Q: What does SevenNet-0 (machine-learned potential) give for TiNbFe4 (F-43m, cubic)?
A: The enthalpy of formation is -0.3 eV per atom.

Q: What does PBEsol give for Ti3Sn (Pm-3m) (-0.75% uniaxial strain along [001])?
A: The volume per atom is 17 A^3/atom.

Q: What does PBE+D3(BJ) give for AlB3N4 (Imm2) (at 2 GPa) (remark: doubtful)?
A: The directionally averaged hole effective mass (harmonic mean) is 1.131 m₀.

Task: estimate the LAK result for ordered SrHf0.5Zr0.5O3 (Pmm2, orthorhombic).
Answer: computed direct band gap 4.604 eV

Q: What does PBE+U give for ScMn2O4 (Imma)?
A: The maximum spin magnetic moment on a single atom is 4.560 Bohr magnetons.

Task: estimate the PET-OMat-S (machine-learned potential) result for Ba2LaTaO6 (C2/m, monoclinic).
Answer: volume per atom 17 A^3/atom

Q: What does PBE give for a sheet of PtS2?
A: The E_vac − E_CBM is 4.6 eV.

Measurements on Li2Te (Fm-3m) at ambient pressure find a volume of 22.93 Å³/atom (diffraction).
Task: estimate the PBEsol result for antifluorite Li2Te (Fm-3m) (at 2 GPa).
Answer: volume per atom 21 A^3/atom

In experiments on ScN (Fm-3m), the highest zone-centre phonon is 340.7 cm⁻¹ (film, spectroscopic ellipsometry).
Task: estimate the PET-MAD-S 1.6 (machine-learned potential) result for cubic ScN ((001) biaxial strain, ε∥ = -2.25%, ε⊥ = 0) (remark: without LO-TO splitting).
Answer: highest optical phonon frequency at Γ 431 1/cm

Q: What does PBE give for HoCuMnSn2 (P4/nmm)?
A: The volume per atom is 21 A^3/atom.

Task: estimate the PBEsol result for Cs2AgScF6 (Fm-3m).
Answer: VRH Poisson's ratio 0.372, polycrystalline longitudinal sound velocity 3.669 km/s, aggregate shear-wave velocity VS 1.655 km/s and Debye temperature from elastic constants 213.1 K

Task: estimate the PET-OMat-S (machine-learned potential) result for Ti2GaAl (Pmm2).
Answer: bulk modulus B 109 GPa

Q: What does LDA give for Pb2ZrSnO6 (R3m) (remark: doubtful)?
A: The minimum nearest-neighbour distance for Pb is 2.428 angstrom.

Task: estimate the GFN1-xTB (tight binding) result for ordered NbW0.5Mo0.5S4 (Pmm2, orthorhombic) (uniaxial strain ε = +1% along [100]).
Answer: computed energy band gap 0.0 eV

In the lab, WO3 (P21/c) shows a volume of 13.22 Å³/atom (diffraction).
Task: estimate the PET-OMAD-S (machine-learned potential) result for WO3 (Cmcm, orthorhombic).
Answer: volume per atom 14 A^3/atom

Q: What does PBEsol give for Ti2SiO6 (C2, monoclinic) (uniaxial strain ε = -2% along [001]) (remark: doubtful)?
A: The directionally averaged hole effective mass (harmonic mean) is 2.132 m₀.

Task: estimate the PET-MAD-S 1.6 (machine-learned potential) result for Zn2Cd4SeTe5 (Pmm2, orthorhombic) (remark: without LO-TO splitting).
Answer: highest optical phonon frequency at Γ 191 1/cm

Q: What does PBEsol give for AlGaNAs (Cm, monoclinic) (Cm ordering, 56% unlike pairs)?
A: The electronic DOS in a window of about ±0.4 eV centered on the Fermi energy is 0.170 states/eV per atom and the ΔE relative to the Cm ordered structure (67% unlike pairs) is -27.10 meV per atom.

Task: estimate the r2SCAN result for a sheet of SnPtSe4 (+0.5% biaxial strain in its plane).
Answer: lowest ω_opt(Γ) (< 0 if imaginary) 83.68 1/cm

Q: What does PBEsol give for Ti2NbC2N (I4mm, tetragonal)?
A: The density is 6.194 g/cc, the mean nearest-neighbor separation is 2.116 angstrom, the unit-cell parameter a is 3.062 angstrom, the c-axis lattice parameter is 12.96 angstrom and the Nb-site bond length averaged over the 6 nearest neighbours is 2.174 angstrom.

Task: estimate the PBEsol result for Mg3SeTe2 (Imm2, orthorhombic) ((010) biaxial strain, ε∥ = +2.25%, ε⊥ = 0).
Answer: strain energy per atom 8.248 meV per atom and mean in-plane stress σ∥ (positive = tensile) 1.857 GPa

Q: What does LDA give for ordered Hg0.5Zn0.5S (Cm, monoclinic) (+3% strain along [010], no Poisson relaxation)?
A: The effective mass of electrons is 0.08 m₀.

Task: estimate the PBE+D3(BJ) result for ordered Cd0.5Hg0.5Cl0.75I1.25 (Pmm2, orthorhombic) (+1% equibiaxial strain in (001)).
Answer: unit-cell parameter a 4.353 angstrom, b 4.431 angstrom, c-axis lattice parameter 21.97 angstrom, density 5.357 g/cc, mean nearest-neighbor separation 2.705 angstrom and d_min(Cd–first shell) 2.523 angstrom

Q: What does MS2 give for Cs2SnBr3I3 (Fmm2, orthorhombic) ([001]–[010] shear strain: +1.5%)?
A: The effective mass of electrons is 0.29 m₀.